Simulation summary

[HSE06+D3(BJ)] trigonal selenium, sheared by +1.12% between the [0001] and [11̄00] axes: theoretical minimum direct band gap = 1.671 eV, strain energy = 0.326 meV/atom, tangential stress = 0.345 GPa; vs experiment: unstrained Se (P3221): smallest direct gap = 1.95 eV (at an unstated temperature)
[PBE0] Na₄H₄TeS₃ (P1): theoretical minimum direct band gap = 2.725 eV
[evGW@r2SCAN] InGaSTe₂ (Cc), -0.5% (001) biaxial strain: theoretical minimum direct band gap = 2.573 eV
[HSE06] SnSi₂ (I4₁/amd), +1.6% biaxial strain parallel to (110), zero out-of-plane strain: theoretical minimum direct band gap = 0.595 eV
[HSE06] BaAl₂As₂ (R3̄m) (remark: doubtful): theoretical minimum direct band gap = 0.881 eV
[TASK] half-Heusler ZrPtSn, [001] axis strained uniaxially by +3%: theoretical minimum direct band gap = 2.056 eV
[HSE06] LiCuAl₂S₄ (I4̄): theoretical minimum direct band gap = 3.624 eV
[evGW@r2SCAN] ZrSe2I2 (C2/m), +2% biaxial strain in the (001) plane, other dimensions held: theoretical minimum direct band gap = 2.688 eV
[LDA] GaAl₂N₃ (P3̄m1): theoretical minimum direct band gap = 4.016 eV; vs experiment: GaAl2N3 (alloy, P63mc): band gap = 4.87 eV (film, optical transmittance and reflectance)
[optB88-vdW] LiInS₂ (lithium indium sulfide) (I4/mcm): theoretical minimum direct band gap = 1.646 eV; vs experiment: LiInS2 (orthorhombic wurtzite-type (beta-NaFeO2 type), Pna21): band gap = 3.72 eV (single crystal, 80 K, optical absorption edge)
[HSE06] 15R-silicon carbide, +1.6% biaxial strain parallel to (112̄0), zero out-of-plane strain: theoretical minimum direct band gap = 4.189 eV, strain energy = 9.748 meV/atom, mean in-plane normal stress in the tension-positive convention = 9.205 GPa; vs experiment: unstrained SiC (3C, F-43m): smallest direct gap = 6.0 eV (298 K)
[DD-RSH-CAM] MgLa₂GeO₆ (C2/m): theoretical minimum direct band gap = 6.770 eV
[HSE06] Cu₂In₂Se₃S (C2), at 4 GPa: theoretical minimum direct band gap = 1.103 eV; vs experiment: CuInS0.5Se1.5 (alloy, I-42d): band gap = 1.0 eV (film, spray pyrolysis)
[SCAN] CdSbP (I2₁2₁2₁) (remark: doubtful: the gap is so narrow that the bands may be crossed or inverted): theoretical minimum direct band gap = 1.115 eV
[revPBE0] InGaAl₄P₆ (P3m1), -2% (0001) biaxial strain: theoretical minimum direct band gap = 3.276 eV
[mTASK] ZrAuAl (F4̄3m), +2% (001) biaxial strain: theoretical minimum direct band gap = 0.915 eV
[TASK] 2H-tungsten telluride: theoretical minimum direct band gap = 1.145 eV
[HSE06] Ba2CaPbTe4 (P2/m): theoretical minimum direct band gap = 2.577 eV
[HSE06] Ti₂HgCl₄ (C2/m), at 2 GPa: theoretical minimum direct band gap = 0.877 eV
[DD-RSH-CAM] BaS₃ (barium trisulfide) (Aea2): theoretical minimum direct band gap = 2.924 eV; vs experiment: BaS3 (P-421m): optical gap = 2.6 eV (give or take 0.1, at room temperature, from a Tauc plot of transmittance, on a polycrystalline film)
[HSE06] In₂Al₂As₃P (Amm2): theoretical minimum direct band gap = 1.662 eV
[HSE06] InSbO₄ (indium antimonate) (I4₁/amd), at the lattice parameters of InPO₄: theoretical minimum direct band gap = 3.759 eV
[evGW0@r2SCAN] HgZn₃SeTe₃ (R3m), at 2 GPa: theoretical minimum direct band gap = 0.880 eV
[MS-PBEl] Bi₄SOSe₂Cl₄ (Cm), [001] axis strained uniaxially by +1.5%: theoretical minimum direct band gap = 1.830 eV
[HSE06] AgCdPO₄ (I4̄), at the lattice parameters of NaCdPO₄: theoretical minimum direct band gap = 3.615 eV
[PBEsol] GaAlS₂Se (Cm): theoretical minimum direct band gap = 1.878 eV
[HSE06+D3(BJ)] WMo₂S₅Se (P3m1): theoretical minimum direct band gap = 1.769 eV, m_h* (harmonic average over directions) = 0.674 m_0
[HSE06] MgSnO3 (R-3c): theoretical minimum direct band gap = 3.875 eV
[LC-ωPBE] LuSb₂O₄Cl (P4/mmm), +2.4% (100) biaxial strain: theoretical minimum direct band gap = 7.099 eV
[HSE06] CuYCl4 (I-4): theoretical minimum direct band gap = 4.590 eV
[HSE06] ZnCdSi2P3As (P1): theoretical minimum direct band gap = 2.026 eV
[HSE06+D3(BJ)] GeBiTe₃ (R3̄), +4.5% axial strain along [11̄00] at fixed cross-section: theoretical minimum direct band gap = 0.541 eV, strain energy = 13.14 meV/atom, uniaxial tensile stress (negative in compression) = 2.874 GPa